DFT results

4H-SiC [P63mc] by PBE => lowest zone-center optical phonon frequency (negative if imaginary) 190.5 cm-1, ε<sub>∞</sub> (isotropic average) 7.123, long-wavelength refractive index n<sub>∞</sub> averaged over polarisation directions 2.669, Δn (n<sub>e</sub> − n<sub>o</sub>) 0.056; vs expt.: electronic permittivity 6.78 (4-layer polytype, along c, fit to measured refractive indices), refractive index 2.6 (4H); SiC (4-layer polytype, P63mc): size of the birefringence 0.0543 (doped, at 584 nm, interference fringes in a prism)
C<sub>2</sub>HfN<sub>2</sub>W<sub>3</sub> [Pmm2] by PET-OMat-S (machine-learned potential) => lowest zone-center optical phonon frequency (negative if imaginary) -129.7 cm-1
AlB2-type niobium diboride [P6/mmm], +1.2% equibiaxial strain in (0001) by PET-OMAD-S (machine-learned potential) => lowest zone-center optical phonon frequency (negative if imaginary) 410.4 cm-1
WMoNi6 [P-6m2] by MACE-MPA-0 (machine-learned potential) => lowest zone-center optical phonon frequency (negative if imaginary) 85.04 cm-1